DFT results

DFT-PBEsol run on Sc₂SbAsO₆ in R3m, No. 160, -0.8% biaxial strain in the (10-10) plane finished: V/N = 14 A^3/atom
DFT-HSE06 run on Ca₄AsP₁₁ in P1, No. 1 finished: V/N = 23 A^3/atom
DFT-HSE06 run on ZrVC in P2₁/m, No. 11 finished: V/N = 14 A^3/atom
PET-OMAD-S (machine-learned potential) run on OsB in I4₁md, No. 109 finished: V/N = 10 A^3/atom
r²SCAN+D3(BJ)-ATM run on TiZrSn₂Bi₂ in P4mm, No. 99 finished: V/N = 24 A^3/atom
DFT (LDA) run on NaBC in P-6m2 finished: V/N = 9 A^3/atom
DFT (LDA) run on cubic double perovskite Sr₂AlNbO₆ finished: V/N = 11 A^3/atom
DFT-PBEsol run on LiSr₂NTe in P4/mmm, No. 123 finished: V/N = 23 A^3/atom
DFT-r2SCAN run on NbPd₂Al₃ in P4/mmm, No. 123 finished: V/N = 15 A^3/atom
revTPSS run on Ti₂WSi₂ in P4/mbm, No. 127 finished: V/N = 14 A^3/atom
DFT-HSE06 run on Mg₂ZnTe₃ in Cc, No. 9 finished: V/N = 32 A^3/atom
DFT-PBEsol run on TaNb₃TiN₅ in P3m1, No. 156 finished: V/N = 10 A^3/atom
Stillinger-Weber (force field) run on CdZn₂Se₃ in P3m1, No. 156 finished: V/N = 24 A^3/atom
DFT-r2SCAN run on Sr₂AuSb in Fm-3m, No. 225 finished: V/N = 31 A^3/atom
DFT-r2SCAN run on pyrite-type RuTe₂ finished: V/N = 22 A^3/atom [observed: volume 21.75 Å³/atom (diffraction)]
DFT-PBEsol run on HfNbNi in Ima2 finished: V/N = 16 A^3/atom